Computed values

| crystal | space group | case | functional | remark | result | observed |
|---|---|---|---|---|---|---|
| NaBiTe2 | R3m | - | LDA | - | calculated widest gap near the Fermi level 0.661 eV; calculated gap between filled and empty levels 0.661 eV | - |
| MnIn2O4 | Fd-3m | - | PBE | not the ground state; doubtful: it includes the strain energy of another functional's geometry | energy of formation -1.59 eV per atom | - |
| tungsten phosphide (WP) | - | (100)-oriented slab, thickness of about 9 Å, with substitution of the outermost P by N | PBE | - | work function 4.72 eV | - |
| Co-Cu compound CoCu₂ | I4/mmm | (110) slab, t_film = 5.2 Å | PBEsol | - | mean distance to the nearest neighbour 2.424 Å; distance between the film's outermost nuclei 3.497 Å; shortest distance between two atoms 2.350 Å | - |
| GeSiCSn | P3m1 | (11-20) surface, 7.5 Å film | PW91 | - | ionization potential 4.59 eV | - |
| PtS₄Se₄SnV₂ | - | two-dimensional crystal | PET-OMat-S (machine-learned potential) | - | energy of formation -0.48 eV per atom | - |
| Hf₃S₆Se₄Ta₂ | P3m1 | As-on-Se substitution (site 4 of 4), 1-in-12 replacement | rev-vdW-DF2 | doubtful: it includes the strain energy of another functional's geometry | substitution energy 2.00 eV | - |
| InSbTe3 | R3m | sheet, 1 layer | optB88-vdW | doubtful | ionization potential 4.21 eV | - |
| (110)-oriented AlB₂P₃ surface | Cmc2₁ | t_film = 5.2 Å | LDA | - | electron affinity 4.79 eV | - |
| La-Ni-In compound La₂Ni₂In | P4/mbm | (100) slab, t_film = 3.8 Å | PBEsol | - | surface energy 1.10 J/m² | - |
| Al₆As₂PSb₃ | P31m | - | SCAN | - | hole mass (harmonic mean over directions) 0.261 m_e | - |
| BaSiN2 | Cmce | (001) surface, 7.6 Å film | HSE06@PBE | - | calculated band gap 2.84 eV | bulk BaSiN2 (Cmce): band gap 4.1 eV (powder, diffuse reflectance) |
| Pb₂STe | R3̄m | Bi-on-Te substitution, 1-in-7 replacement | HSE06 | doubtful | net spin moment of the cell 1 μB; largest spin moment on one atom 0.100 μB | - |
| TiNb₂MoN₄ (titanium niobium molybdenum nitride) | P2/m | - | vdW-DF-C09 | - | density of states within about 0.4 eV of the Fermi level 0.327 states/eV per atom | - |
| lanthanum yttrium oxide (LaYO₃) | P3m1 | neutral La self-interstitial, calculated in a cell of 30 atoms | PBEsol | doubtful | net spin moment of the cell 0.100 μB; largest spin moment on one atom 0.021 μB | - |
| C1b MnPtSb | - | neutral antisite Sb on the Mn sublattice, calculated in a cell of 24 atoms | PBE | - | mean outward shift of the defect site's first shell of neighbours 0.040 Å; largest shift of a host atom 0.097 Å | - |
| MgCd₄ZnTe₆ (magnesium cadmium zinc telluride) | Cm | Sb-on-Cd substitution (site 4 of 4), 1-in-12 replacement | revPBE | - | net spin moment of the cell 1 μB; largest spin moment on one atom 0.624 μB | - |
| BiSb3Te6 | Pm | sheet, 2 layers | PBE+D3(BJ) | - | ionization potential 4.74 eV | - |
| HfZrS₄ (hafnium zirconium sulfide) | P3̄m1 | I-on-S substitution (next to 3 Zr), 1-in-16 replacement | rev-vdW-DF2 | - | substitution energy 0.64 eV | - |
| Ge₄S₇Se | P3m1 | - | PBE+D3(BJ) | - | calculated band gap 0.00 eV | - |
| N₄TeZn₃ | Pmn2₁ | - | PET-OMat-S (machine-learned potential) | - | energy of formation 0.20 eV per atom | - |
| LaB12 | Fm-3m | (001) surface, 11.4 Å film | PBE+rVV10L | - | density of states within about 0.2 eV of the Fermi level 0.219 states/eV per atom | - |
| NaCl-type tin(II) sulfide | - | - | MACE-MPA-0 (machine-learned potential) | - | volume 25.1 Å³ per atom | volume 24.39 Å³/atom (diffraction) |
| cadmium tin arsenide (CdSnAs₂) | R3̄m | (112̄0) slab, t_film = 4.0 Å | LDA | - | electron affinity 4.06 eV | CdSnAs2 (I-42d): electron affinity 4.9 eV |
| zinc-blende ZnSe | F-43m | (110) surface, 12.2 Å film | AM05 | doubtful: it includes the strain energy of another functional's geometry | surface energy 0.40 J/m² | surface energy 0.6 J/m² ((110) face, fracture energy, fracture experiments) |
| TiNbB2 | Amm2 | (010) surface, 6.6 Å film | LDA | - | work function 3.74 eV | - |
| (112̄0)-oriented CMoNTa surface | P6̄m2 | t_film = 10.8 Å | PBEsol | - | work function 3.45 eV | - |
| Al5BN6 | P-62m | - | PET-MAD-S 1.6 (machine-learned potential) | doubtful: it includes the strain energy of another functional's geometry | energy of formation -1.06 eV per atom | - |
| Cu₂InAlO₄ (copper indium aluminum oxide) | C2/m | (010) slab, t_film = 7.5 Å | LDA | - | surface energy 1.12 J/m² | - |
| CdZn5O6 | R3 | neutral O vacancy (site 2 of 4), 24-atom cell, from the pure elements | SevenNet-l3i5 (machine-learned potential) | - | defect formation energy 3.38 eV | - |
| (110)-oriented zinc-blende cadmium telluride surface | - | t_film = 11.7 Å | PBE | - | ionization potential 5.28 eV | ionisation energy 5.78 eV ((110) face) |
| Al₂As₄GaP₂Sb₃ | Cm | - | rev-vdW-DF2 | - | energy of formation -0.12 eV per atom | - |